{"compound": "orthorhombic Li2SrNb2O7", "space_group": "Cmcm, no. 63", "system": "-0.75% biaxial strain in the (001) plane", "method": "PET-OMat-S (machine-learned potential)", "energy relative to the unstrained structure [meV/atom]": 0.792, "mean in-plane stress σ∥ (positive = tensile) [GPa]": -1.460}
{"compound": "rutile MgF2", "space_group": "P42/mnm", "system": "-3.6% biaxial strain in the (001) plane, other dimensions held", "method": "r²SCAN+D3(BJ)", "lowest zone-center optical phonon frequency (negative if imaginary) [cm-1]": -43.89, "mean electronic dielectric constant ε∞": 1.974, "zero-frequency electronic refractive index (directional average)": 1.405, "optical anisotropy Δn (ne − no)": 0.014, "experiment": "unstrained MgF2 (P42/mnm): refractive index = 1.38 (at 500 nm), size of the birefringence = 0.012 (single crystal, green light, optically positive); unstrained MgF2 (rutile, P42/mnm): electronic permittivity = 1.91"}
{"compound": "alpha-silicon nitride", "space_group": "P31c, no. 159", "method": "revPBE", "computed bandgap [eV]": 4.75, "experiment": "optical gap = 5.6 eV (powder, diffuse reflectance edge)"}
{"compound": "tetragonal NaPb", "space_group": "P4/mmm, no. 123", "method": "PBE", "density of electronic states g(E) within roughly 0.2 eV on either side of the Fermi level [states/eV per atom]": 0.465, "mean magnitude of the group velocity on the Fermi surface [10⁵ m/s]": 10.38}
{"compound": "InAl2Sb3", "space_group": "P3m1", "method": "r2SCAN", "V/N [Å³/atom]": 31.3}
{"compound": "SnBr2", "space_group": "P42/mnm", "method": "r2SCAN", "V/N [Å³/atom]": 36.6}
{"compound": "orthorhombic HfNbTi2O8", "space_group": "Cmm2, no. 35", "system": "+2% uniaxial strain along [100]", "method": "PBE", "total magnetic moment per atom [μ_B/atom]": 0.06}
{"compound": "rhombohedral Hf3Ta2Nb2N7", "space_group": "R3m, no. 160", "method": "PET-OMAD-S (machine-learned potential)", "incompressibility [GPa]": 276}